{"formula": "tantalum vanadium nickel silicide (Ta₄V₂Ni₃Si₃)", "sg": "Amm2, #38", "xc": "DFT-r2SCAN", "E_f [eV per atom]": -0.52}
{"formula": "intermetallic GdPd₃", "sg": "Pm3̄m, #221", "experiment": "formation enthalpy -319 kJ/mol (powder, direct synthesis calorimetry)", "xc": "DFT-r2SCAN", "E_f [eV per atom]": -0.85}
{"formula": "Li3VS4", "sg": "Pmn21", "xc": "DFT-r2SCAN", "E_f [eV per atom]": -1.25}
{"formula": "CoTe6Br3", "sg": "R-3c", "xc": "DFT-PBE", "E_f [eV per atom]": -0.23}